First-principles data

GGA-PBEsol predicts that NbMo<sub>3</sub> in Fm-3m, No. 225 has a lowest ω<sub>opt</sub>(Γ) (< 0 if imaginary) of 218.2 1/cm.
rSCAN gives L12 TaRh<sub>3</sub> in Pm-3m, No. 221 an atomic volume of 15 Å^3/atom. Experiment gives it a volume of 14.38 Å³/atom (diffraction).
PET-OMat-S+D3(BJ) (machine-learned potential) predicts that CdBe3SeTe3 in Amm2 has a polycrystalline shear modulus in the Voigt-Reuss-Hill approximation of 27.95 GPa, an E<sub>VRH</sub> of 72.09 GPa, a Poisson's ratio (Voigt–Reuss–Hill average) of 0.290, a longitudinal sound velocity v<sub>l</sub> (polycrystalline) of 4.205 km/s, an aggregate shear-wave velocity V<sub>S</sub> of 2.288 km/s and a θ<sub>D</sub>^el of 265.8 K.
WC gives NaSbSe2 in R-3m (+1.5% biaxial strain in the (11-20) plane) a calculated VBM–CBM gap of 0.5 eV. Measurements on unstrained NaSbSe2 (Fm-3m) find a band gap of 1.3 eV (298 K, approximate).